Calculated properties

1. cubic WO3: PET-OMAD-S (machine-learned potential) θD from elastic constants 584.9 K [measured: WO3 (phase not stated): Debye temperature = 380 K (1 to 55 K, calorimetric, heat capacity)]
2. ordered Cs0.5Rb0.5H in P4/mmm, No. 123: r²SCAN θD from elastic constants 189.0 K
3. LaBi2O4Cl in P4/mmm: PBEsol θD from elastic constants 249.1 K
4. ordered In0.25Al0.25Ga0.5Sb in Cm, No. 8: MACE-MPA-0 (machine-learned potential) θD from elastic constants 226.1 K
5. NaCl-type SnSe: RPBE (remark: doubtful) θD from elastic constants 237.2 K [measured: SnSe (Pnma): Debye temperature = 141 K (from elastic constants, ultrasonic pulse echo)]
6. InGa4AlSb6 in Cm, No. 8: PET-OMat-S (machine-learned potential) θD from elastic constants 234.8 K
7. Ni2AuSn in P4/mmm: PBE θD from elastic constants 251.1 K
8. bcc Fe: PBEsol θD from elastic constants 519.5 K [measured: Debye temperature = 472 K (single crystal, from elastic constants, from low-temperature single-crystal elastic constants)]
9. gamma-TiAl in P4/mmm, No. 123: optB88-vdW θD from elastic constants 544.7 K
10. Sn3Si2C in I-4m2, No. 119: LDA θD from elastic constants 332.8 K
11. InGa3N3As in Amm2, No. 38: GFN1-xTB (tight binding) θD from elastic constants 331.5 K
12. SnWO5 in Cc, No. 9: PBEsol θD from elastic constants 387.3 K
13. α-Ti in P63/mmc: PET-OMat-S (machine-learned potential) θD from elastic constants 463.9 K [measured: Debye temperature = 426 K (hcp, 0 K, calorimetric)]
14. ordered Ti0.5Zr0.5C in P4/mmm, No. 123, at the lattice parameters of TiTaC2: PBE θD from elastic constants 849.2 K
15. NaLaTe2 in R-3m, No. 166: PBEsol θD from elastic constants 181.4 K
16. W3Ta3PtAg in Pmmm, No. 47: r²SCAN θD from elastic constants 276.2 K